Simulation summary

Crystal, Symmetry, System, measured, Theory, Remark, Theoretical energy band gap [eV]
BiP3, R3, -, -, DFT (PBEsol), -, 0.38
Hg2Cs, "Imma, No. 74", -, -, TASK, -, 0.00
B4PAsSb2, "Pmm2, No. 25", at 6 GPa, -, HSE06 hybrid DFT, -, 0.84
Al5Mo3, "Fmm2, No. 42", -, -, DFT (PBEsol), doubtful: it relaxed to a cell whose proportions differ from the given one's by over 8%, 0.00
wurtzite GaP, P63mc, -, "GaP (P63mc): band gap 2.19 eV (nanostructure, film, 10 K, photoluminescence excitation)", r²SCAN50, -, 4.38
Ru2YMg2, "I4/mmm, No. 139", -, -, r2SCAN meta-GGA, -, 0.00
tetragonal H4NBr, -, +1.5% uniaxial strain along [100], -, MS2, -, 5.00
scheelite-type VYO4, "I41/a, No. 88", -, "VYO4 (I41/amd): optical gap 4.0 eV (absorption edge, approximate)", HSE06 hybrid DFT, -, 4.34
CrInO2, "R-3m, No. 166", +1% biaxial strain in the (11-20) plane, -, optB88-vdW, -, 0.00
Lu2SbTe, "R3m, No. 160", on the lattice of Y2SbTe, -, r2SCAN meta-GGA, -, 0.00
Ra2ZrSnO6, Fm-3m, -, -, optB88-vdW, -, 3.79
IrNbTa2, "P42/mmc, No. 131", -, -, PBEsol+DMFT, -, 0.00
In3GaSe3S, Cm, +1% uniaxial strain along [001], -, HSE06+D3(BJ), -, 1.28
W2NiCoP4, "P-3m1, No. 164", -, -, HISS+SOC, -, 0.00
Al3P2As, "P3m1, No. 156", +1.5% biaxial strain in the (0001) plane, -, ωB97X, -, 6.59
AlGa5PSb5, "P3m1, No. 156", -, -, HLE17, -, 0.00
LaSc2InN, P4/mmm, -, -, r²SCAN+D3(BJ)-ATM, -, 0.00
RuTa5, "Cmmm, No. 65", "+4.5% uniaxial strain along [100], other dimensions held", -, HISS, -, 0.00
MgScZr, I4mm, -, -, HSE06 hybrid DFT, -, 0.00
AgCuW10, "Immm, No. 71", -, -, r²SCAN+SOC, -, 0.00
Co2VZr3, "Fmm2, No. 42", -, -, HSE06 hybrid DFT, -, 0.00
Si2O3, "P21/c, No. 14", -, -, TASK, -, 1.15
BiAg2Ni3, "P-6m2, No. 187", on the lattice of Ni3In2Bi, -, DFT (PBEsol), -, 0.00
Zn4SSe3, Cm, -, -, evGW0@r²SCAN, -, 2.97
Mo2CrNa3O6, "C2/m, No. 12", -, -, r2SCAN meta-GGA, not the ground state, 0.48
B1 NaF, -, -, band gap 11.6 eV (NaCl structure), DFT-LDA, -, 6.40
SnSi7, I-42m, -, -, DFT-LDA, -, 0.36
ZnSc2Sb, "Amm2, No. 38", on the lattice of Y2ZnSb, -, HSE06 hybrid DFT, -, 0.00
InSbTeO6, "P312, No. 149", -, -, r2SCAN meta-GGA, doubtful: two programs disagree under PBEsol, 1.03
Pb4Se2STe, Cmmm, -, -, B3LYP, -, 1.39
Sn2In3GeSb3, "R3, No. 146", -, -, DFT (PBEsol), -, 0.00
Ag2ZnSnS4, I-42m, -, -, HSE06 hybrid DFT, -, 1.38